Computed values

| Crystal | Space group | System | Method | Remark | Result | experimental value |
|---|---|---|---|---|---|---|
| Li2TeO3 | Cc | -0.5% biaxial strain in the (100) plane | PET-OMat-S (machine-learned potential) | - | elastic strain energy 0.153 meV atom⁻¹; mean in-plane stress (negative in compression) -0.326 GPa | - |
| Ge3Si3N8 | P3 | - | PET-OMAD-S (machine-learned potential) | - | volume 11.4 Å³ per atom | - |
| alpha2-Ti3Ga | - | -1.5% uniaxial strain along [11-20] | PET-MAD-S 1.6+D3(BJ) (machine-learned potential) | - | volume 15.8 Å³ per atom | unstrained Ti3Ga (P63/mmc): volume = 16.54 Å³/atom (diffraction) |
| SrCa | P4/mmm | - | DFT (PBE) | - | calculated band gap 0.00 eV | - |
| IrPtNi2Si4 | Pm | - | DFT (PBE) | - | volume 13.7 Å³ per atom | - |
| TiNbSi4 | F222 | -2.4% biaxial strain in the (010) plane | DFT (PBE) | - | lattice parameter a 4.706 Å; cell length b 8.404 Å; cell length c 8.417 Å; mass density 5.050 g cm⁻³; mean nearest-neighbour distance 2.493 Å; shortest Si–neighbor distance in the first coordination shell 2.473 Å | - |
| hexagonal La2O3 | - | - | DFT (PBEsol) | without LO-TO splitting | highest Γ-point phonon frequency 439 cm-1 | highest zone-centre phonon = 408 cm⁻¹ (single crystal, Raman spectroscopy) |
| Sr3VMoO7 | I4mm | - | WC | doubtful: it includes the strain energy of another functional's geometry | formation energy per atom -2.72 eV per atom | - |
| V4Si3Ge | Pmmm | - | DFT (PBEsol) | - | volume 13.1 Å³ per atom | - |
| Cd | Fm-3m | - | PET-OMAD-S (machine-learned potential) | - | volume 20.7 Å³ per atom | Cd (P63/mmc): volume = 21.59 Å³/atom (diffraction) |
| Ge2SbBiTe5 | P3m1 | - | rev-vdW-DF2 | - | CBM effective mass 0.12 m_0 | - |
| AgInO3 | R3m | - | DFT (PBEsol) | - | formation energy per atom -0.76 eV per atom | - |
| Ti3ZrNb2N6 | P3m1 | on the lattice of Hf3ZrNb2N6 | DFT (PBE) | - | density of states within about 0.4 eV of the Fermi energy 0.489 states/eV per atom | - |
| HfZrS4 | I-4m2 | - | SevenNet-0+D3(BJ) (machine-learned potential) | - | volume 22.3 Å³ per atom | - |
| GeSi2N4 | Cc | -3% uniaxial strain along [001] | GFN1-xTB (tight binding) | - | CBM effective mass 0.70 m_0 | - |
| hexagonal GaP | - | +1.5% biaxial strain in the (0001) plane | PBE+D3 | - | volume 21.4 Å³ per atom | unstrained GaP (F-43m): volume = 20.24 Å³/atom (diffraction) |